Ni5Al3 (Cmmm) by HSE12s -> lowest optical phonon frequency at Γ (imaginary shown as negative) 122.9 cm-1
K2ZnZrS4 (P2/m, monoclinic) by PET-MAD-S 1.6 (machine-learned potential) -> Voigt–Reuss–Hill shear modulus 24.37 GPa, isotropic Young's modulus in the Voigt–Reuss–Hill (VRH) scheme 63.15 GPa, Voigt-Reuss-Hill Poisson ratio ν_VRH 0.295, aggregate compressional wave velocity VP 5.030 km s⁻¹, polycrystalline transverse sound velocity 2.710 km s⁻¹, ΘD (elastic) 318.1 K
In4AsPBi2 (I-4, tetragonal), +0.75% biaxial strain in the (001) plane by r²SCAN -> lowest optical phonon frequency at Γ (imaginary shown as negative) 35.49 cm-1
AgAlSSe (I212121, orthorhombic) by PET-MAD-S 1.6 (machine-learned potential) -> lowest optical phonon frequency at Γ (imaginary shown as negative) 13.33 cm-1
LaPtPb3 (I4mm, tetragonal) by PBEsol -> D(E) averaged from about 0.2 eV below to about 0.2 eV above EF 0.365 states/eV per atom
rutile GeO2, +2% uniaxial strain along [110] by rigid-ion Morse (force field) -> average volume per atom 10 Å^3/atom; vs lab value: unstrained GeO2 (P42/mnm): volume = 9.26 Å³/atom (diffraction)
Ni2AgGa2 (P-3m1, trigonal) by PET-OMat-S (machine-learned potential) -> heat of formation -0.1 eV per atom
ordered Ba3.5Ca0.5Cd (P1, triclinic) by r²SCAN -> D_calc 3.960 g cm⁻³, nearest-neighbor distance averaged over all atoms 3.525 Å, lattice constant a 7.917 Å, b-axis lattice constant 8.189 Å, lattice parameter c 8.559 Å, mean separation ⟨d⟩ between calcium and its 2 closest neighbors 3.346 Å